Simulation summary

Compound; Symmetry; Case; Method; Remark; Result; experiment
NaBiSe2; P4/mmm; constrained to the NaBiS2 lattice; r²SCAN; -; theoretical band-gap energy 0.00 eV; -
rock-salt GeSe; Fm-3m; -; r²SCAN; -; cell volume per atom 22.1 Å³ per atom; GeSe (Pnma): volume 22.57 Å³/atom (diffraction)
NbWO5; Pm; at 12 GPa; PBE; -; "a 3.718 angstrom; cell parameter along the b axis 3.755 angstrom; lattice parameter c 6.426 angstrom; crystallographic density Dx 6.659 g cm⁻³; average nearest-neighbor distance 1.888 angstrom; average Nb-site bond length (5 nearest neighbors) 1.945 angstrom"; -
KBiRu2O6; P4/mmm; -; vdW-DF2; -; cell volume per atom 13.4 Å³ per atom; -
Zn2PCl; -; sheet; PET-OMAD-S (machine-learned potential); -; in-plane ⟨Y2D⟩ 45.97 N/m; -
Mg; C2/m; -; EAM (force field); -; Debye temperature (elastic) 379.5 K; Mg (hcp, P63/mmc): Debye temperature 330 K (298 K, calorimetric)
LaScO3; P3m1; -; PBE; doubtful: the cell is unstable against strain in DFT; "elastic stiffness coefficient c11 187.1 GPa; elastic stiffness coefficient c12 136.9 GPa; elastic stiffness coefficient c13 69.01 GPa; elastic stiffness coefficient c33 123.9 GPa; elastic stiffness coefficient c44 60.91 GPa"; -
ZrMn6Al3As3; P-6m2; (0001)-plane biaxial strain: +3%; PBEsol; -; "a 5.148 angstrom; lattice parameter c 8.180 angstrom; crystallographic density Dx 6.426 g cm⁻³; average nearest-neighbor distance 2.548 angstrom; minimum first-shell distance around As 2.502 angstrom; largest As–ligand distance in the first coordination shell 2.814 angstrom"; -